1. open-framework Si (Si24) (Cmcm): PET-MAD-S 1.6 (machine-learned potential) V/N 21.8 A^3/atom [measured: Si (Fd-3m): volume 20.02 Å³/atom (300 K, diffraction)]
2. TaW₂TiSe₈ (Pmm2, orthorhombic): PBE+D3(BJ) V/N 20.5 A^3/atom
3. ordered Mg₀.₂Cd₀.₆Zn₀.₂Te (Cm, monoclinic), -2% biaxial strain parallel to (001): GGA-PBEsol V/N 32.1 A^3/atom
4. ordered CdS₀.₇₅Se₀.₂₅ (Cm, monoclinic), P = 4 GPa: PBE+D3(BJ) V/N 24.2 A^3/atom